CoPdSi (space group #216) by DFT (PBE) (remark: without LO-TO splitting) -> highest Γ-point phonon frequency 360 cm^-1
MgZnGe2O6 (space group #8) by rigid-ion Morse (force field) (remark: without LO-TO splitting) -> highest Γ-point phonon frequency 888 cm^-1
CuPt-ordered GaAs0.5Sb0.5 (space group #160) by PET-OMAD-S (machine-learned potential) (remark: without LO-TO splitting) -> highest Γ-point phonon frequency 244 cm^-1
ScTaC2 (space group #166), +1.6% biaxial strain in the (0001) plane by DFT (PBEsol) (remark: without LO-TO splitting) -> highest Γ-point phonon frequency 698 cm^-1
LiAg7O4 (space group #166) by MACE-MPA-0 (machine-learned potential) (remark: without LO-TO splitting) -> highest Γ-point phonon frequency 682 cm^-1
GeSSe (space group P3m1) by PET-MAD-S 1.6+D3(BJ) (machine-learned potential) (remark: without LO-TO splitting) -> highest Γ-point phonon frequency 364 cm^-1
PtCoB2 (space group #31) by SevenNet-l3i5 (machine-learned potential) (remark: without LO-TO splitting) -> highest Γ-point phonon frequency 711 cm^-1
ordered Sn0.5Ge0.5O2 (space group #119), +2.4% uniaxial strain along [001], other dimensions held by PBE+D3(BJ) (remark: without LO-TO splitting) -> highest Γ-point phonon frequency 741 cm^-1
trigermanium tetranitride (Ge3N4) (space group #220) by DFT (PBE) (remark: without LO-TO splitting) -> highest Γ-point phonon frequency 808 cm^-1; vs expt.: Ge3N4 (Fd-3m): highest zone-centre phonon = 854 cm⁻¹ (polycrystal, Raman)
PbRu2HfO6 (space group #123) by MACE-MPA-0 (machine-learned potential) (remark: without LO-TO splitting) -> highest Γ-point phonon frequency 767 cm^-1
HfSeTe, sheet, +0.75% biaxial strain in its plane by MACE-MPA-0 (machine-learned potential) (remark: without LO-TO splitting) -> highest Γ-point phonon frequency 193 cm^-1
TaTiIr2 (space group #123) by MACE-MPA-0 (machine-learned potential) (remark: without LO-TO splitting) -> highest Γ-point phonon frequency 255 cm^-1
rock salt vanadium(IV) carbide, -1.6% biaxial strain in the (001) plane by GFN1-xTB (tight binding) (remark: without LO-TO splitting) -> highest Γ-point phonon frequency 484 cm^-1
In2WO6 (space group #136), +2% biaxial strain in the (001) plane, other dimensions held by DFT (PBE) (remark: without LO-TO splitting) -> highest Γ-point phonon frequency 765 cm^-1
CdZnSSe (space group P3m1) by DFT-LDA (remark: without LO-TO splitting) -> highest Γ-point phonon frequency 332 cm^-1
Ir3Al (space group Pm-3m), on the lattice of Ir3In by DFT (PBEsol) (remark: without LO-TO splitting) -> highest Γ-point phonon frequency 208 cm^-1
3R-MoS2 (space group R3m), +3.6% uniaxial strain along [11-20] by PBE+D3(BJ) (remark: without LO-TO splitting) -> highest Γ-point phonon frequency 457 cm^-1; vs expt.: unstrained MoS2 (P63/mmc): highest zone-centre phonon = 470 cm⁻¹ (300 K, infrared reflectivity)
ScAl5N6 (space group P3m1) by MACE-MPA-0 (machine-learned potential) (remark: without LO-TO splitting) -> highest Γ-point phonon frequency 797 cm^-1
Li2CSe3 (space group P63/mcm) by MACE-MPA-0 (machine-learned potential) (remark: doubtful: it relaxed to a cell whose proportions differ from the given one's by over 8%; without LO-TO splitting) -> highest Γ-point phonon frequency 695 cm^-1
TaPtS4, sheet by r2SCAN meta-GGA (remark: without LO-TO splitting) -> highest Γ-point phonon frequency 338 cm^-1
AgO4I (space group I-42m), +0.5% biaxial strain in the (001) plane by MACE-MPA-0+D3(BJ) (machine-learned potential) (remark: without LO-TO splitting) -> highest Γ-point phonon frequency 747 cm^-1
Ag2HN (space group R3m) by PBE+D3(BJ) (remark: without LO-TO splitting) -> highest Γ-point phonon frequency 3103 cm^-1
BiTiO3 (space group Pm-3m) by DFT (PBEsol) (remark: without LO-TO splitting) -> highest Γ-point phonon frequency 540 cm^-1
Hg2ZnSTe2 (space group #44) by DFT (PBEsol) (remark: without LO-TO splitting) -> highest Γ-point phonon frequency 231 cm^-1